Calculated properties

SiSn (space group P63mc), +2.25% biaxial strain in the (0001) plane, other dimensions held
functional: PET-OMAD-S (machine-learned potential)
total energy per atom referenced to zero strain: 11.27 meV per atom
mean biaxial stress (tension positive): 2.840 GPa

calcite CaCO3
functional: optB88-vdW
calculated band gap: 5.16 eV

hexagonal close-packed Ag, initial structure: hcp
functional: PET-MAD-S 1.6 (machine-learned potential)
volume: 17.5 Å³ per atom
experiment: volume 17.81 Å³/atom (diffraction)

TiTaRe2 (space group P4mm, no. 99)
functional: r2SCAN
formation energy per atom: -0.25 eV per atom

Sr2ZnP2 (space group I4/mmm, no. 139)
functional: PET-MAD-S 1.6 (machine-learned potential)
Voigt–Reuss–Hill shear modulus: 16.81 GPa
Hill Young's modulus E_H: 44.07 GPa
elastic modulus C11: 79.94 GPa
elastic modulus C12: 29.51 GPa
elastic modulus C13: 8.34 GPa
elastic modulus C33: 96.45 GPa

CaCuO2 (space group P4/mmm, no. 123), (100)-plane biaxial strain: +2%
functional: PBEsol
volume: 11.8 Å³ per atom

β-AgBiSe2
functional: PBEsol
remark: without LO-TO splitting
highest Γ-point phonon frequency: 155 1/cm

Nb3WAl2C2 (space group P3m1, no. 156)
functional: r2SCAN
volume: 14.2 Å³ per atom

zinc-blende ZnSe, under 1 GPa
functional: PBE
directionally averaged hole effective mass (harmonic mean): 0.223 m₀
experiment: ZnSe (zincblende, F-43m) at ambient pressure: hole mass 0.6 m_e (300 K)

rock-salt PbSe, uniaxially strained by -3% along [001]
functional: LDA
volume: 26.3 Å³ per atom
experiment: unstrained PbSe (Fm-3m): volume 28.67 Å³/atom (298 K, diffraction)

B1 KF
functional: LDA (VWN)
calculated band gap: 5.90 eV
experiment: band gap 10.9 eV

Mg2Si (space group Fm-3m, no. 225), uniaxially strained by -1.2% along [111]
functional: PBEsol
total energy per atom referenced to zero strain: 1.075 meV per atom
uniaxial stress (tension positive): -1.346 GPa

TiWMoNi (space group F-43m)
functional: PBEsol
room-temperature resistivity: 48.3 micro-ohm cm

CoCuAg2 (space group Fm-3m, no. 225)
functional: PBEsol
volume: 13.9 Å³ per atom

c-BP
functional: r2SCAN
remark: doubtful: it includes the strain energy of another functional's geometry
formation energy per atom: -0.48 eV per atom
experiment: formation enthalpy -115.5 kJ/mol, or -0.5985 eV/atom (cubic, 298 K)

ZnTe (space group F-43m), at 1 GPa
functional: PBEsol
volume: 27.4 Å³ per atom
experiment: ZnTe (F-43m) at ambient pressure: volume 28.22 Å³/atom (diffraction)

Li2AuSn (space group F-43m, no. 216), under 4 GPa
functional: LDA
volume: 15.4 Å³ per atom
experiment: Li2AuSn (F-43m) at ambient pressure: volume 16.68 Å³/atom (diffraction)

AgLi (space group I4_1/amd, no. 141)
functional: optB88-vdW
volume: 16.2 Å³ per atom
experiment: AgLi (Pm-3m): volume 15.90 Å³/atom (diffraction)

zinc-blende GaP (space group F-43m, no. 216), under 1 GPa
functional: HSE06@PBE
calculated band gap: 2.23 eV
experiment: GaP (F-43m): band gap 2.3 eV (p-type)

Au (space group Fm-3m), at 12 GPa
functional: PET-OMAD-S (machine-learned potential)
volume: 15.9 Å³ per atom
experiment: Au (Fm-3m) at ambient pressure: volume 16.96 Å³/atom (diffraction)

TiNbAlC (space group P-6m2, no. 187)
functional: LDA
volume: 13.7 Å³ per atom

WC-type MoP, under 8 GPa
functional: PBEsol
θ_D^el: 627.1 K
experiment: MoP (hexagonal WC-type, P-6m2) at ambient pressure: Debye temperature 573 K (single crystal, calorimetric, specific heat)

TaMo3 (space group P4/mmm, no. 123), using the WMo3 cell parameters
functional: LAK
remark: doubtful
density of states N(E) averaged over approximately E_F ± 0.2 eV: 0.457 states/eV per atom

NbWAl6 (space group Cmmm, no. 65)
functional: r2SCAN
density of states N(E) averaged over approximately E_F ± 0.2 eV: 0.332 states/eV per atom
Voigt–Reuss–Hill shear modulus: 102.8 GPa
Hill Young's modulus E_H: 250.4 GPa
polycrystalline Poisson's ratio ν (Hill average): 0.218
speed of sound (longitudinal, polycrystalline): 6.916 km s⁻¹
isotropic aggregate V_S: 4.154 km s⁻¹

wurtzite ZnO (space group P6_3mc, no. 186)
functional: WC
volume: 11.9 Å³ per atom
experiment: volume 11.80 Å³/atom (diffraction)

NaSnP (space group P6_3mc, no. 186)
functional: HSE06@PBE
calculated band gap: 1.13 eV
experiment: optical gap 0.95 eV (from a Tauc plot for an indirect gap, at an unstated temperature, by diffuse reflectance)

rock-salt SrS (space group Fm-3m), +2.4% uniaxial strain along [111], other dimensions held
functional: B3LYP
calculated lowest direct band-gap energy E_dir: 4.790 eV
experiment: unstrained SrS (NaCl structure, Fm-3m): smallest direct gap 4.83 eV (2 K, at X)

antifluorite K2Te, (001)-plane biaxial strain: +1%
functional: r2SCAN
electron effective mass m*: 0.32 m₀

face-centered cubic Pt, under 5 GPa
functional: PBEsol
elastic modulus C44: 89.50 GPa
polycrystalline Poisson's ratio ν (Hill average): 0.391
speed of sound (longitudinal, polycrystalline): 4.355 km s⁻¹
isotropic aggregate V_S: 1.842 km s⁻¹
θ_D^el: 252.7 K
experiment: Pt (Fm-3m) at ambient pressure: C44 76.5 GPa (single crystal, 300 K), Poisson's ratio 0.39 (298 K), longitudinal speed of sound 3.96 km/s (298 K), transverse speed of sound 1730 m/s (293 K), Debye temperature 240 K (calorimetric, low-temperature limit)

ordered Cd0.5Zn0.5O (space group P3m1, no. 156)
functional: PET-OMAD-S (machine-learned potential)
Voigt–Reuss–Hill shear modulus: 25.69 GPa
Hill Young's modulus E_H: 71.76 GPa
elastic modulus C11: 143.8 GPa
elastic modulus C12: 94.13 GPa
elastic modulus C13: 93.38 GPa
elastic modulus C33: 206.8 GPa

AlBN2 (space group R3m), +1.5% biaxial strain in the (0001) plane
functional: MS2
electron effective mass m*: 0.40 m₀

orthorhombic PtSi (space group Pnma)
functional: PBEsol
density of states N(E) averaged over approximately E_F ± 0.2 eV: 0.231 states/eV per atom